Computed values

Formula, Space group, System, Method, Calculated band gap [eV], experimental value
CuTiCrS4, Imma, -, DFT-LDA, 0.00, -
Al1 Ga1 N2 (11-20) surface, "P3m1, no. 156", 9.5 Å film, GGA-PBE, 2.22, -
MgCdSe2, P3m1, -, GGA-PBEsol, 1.20, -
Al1 N2 Sc1 (010) surface, "Pna21, no. 33", 6.8 Å film, HSE, 3.54, -
Cu1 In1 S1 Se1 (11-20) surface, "P3m1, no. 156", 6.0 Å film, MS2, 0.68, "bulk Cu1 In1 S1 Se1 (alloy, I-42d): band gap = 1.2 eV"
TiSi, Cmmm, "(010) surface, 4.2 Å film", WC, 0.00, "bulk TiSi (Pnma): band gap = 0 eV (metallic, no gap)"
Ce3 Hf1 O8, "Pm-3m, no. 221", -, HSEsol, 3.62, -
As1 Mg1 Na1 (001) surface, "P4/nmm, no. 129", 7.2 Å film, HSE03, 1.48, -